Calculated properties

Formula	Symmetry	Case	Theory	Remark	Result	measured
Ca3AuSn3Ge2	P31m	neutral Sn vacancy, 27-atom cell, from the pure elements	r²SCAN+SOC	doubtful: it includes the strain energy of another functional's geometry	formation energy 0.2 eV	-
TiC	P63/mmc	-	PET-OMat-S (machine-learned potential)	-	volume 11 Å³/atom	TiC (Fm-3m): volume 10.13 Å³/atom (diffraction)
NaCaClBr2	Cmcm	neutral Na-on-Ca antisite, 30-atom cell	r²SCAN+D4	-	net spin moment of the cell 1 μB; largest spin moment on one atom 0.135 μB	-
Li8TeSe3O16	P2, monoclinic	neutral V_Li center (site 3 of 5), 28-atom host supercell	mBJ	-	net spin moment of the cell 1 μB	-
TiMo6Al	C2/m, monoclinic	neutral V_Mo center (next to 3 Al, 10 Mo and 1 Ti), 24-atom host supercell	DFT (PBEsol)	-	density of states within about 0.4 eV of the Fermi level 0.787 states/eV per atom	-
Ti3Ru(100) surface	Immm, orthorhombic	9.2 Å thin film	SG4	-	work function 3.4 eV	-
BaGa2Ge2	P-3m1	(10-11) surface, 10.0 Å film	DFT-LDA	-	surface energy 0.5 J/m2	-
CaRhIrSn2	P4/nmm	(100) surface, 6.6 Å film	r2SCAN meta-GGA	-	calculated band gap 0.0 eV	-